DFT results

B1 strontium monoselenide | LAK | atomic volume 31.6 Å³/atom; vs experimental value: volume = 30.23 Å³/atom (diffraction)
cubic cobalt triantimonide (CoSb3) (space group Im-3) | vdW-DF-cx | atomic volume 22.9 Å³/atom; vs experimental value: volume = 23.69 Å³/atom (diffraction)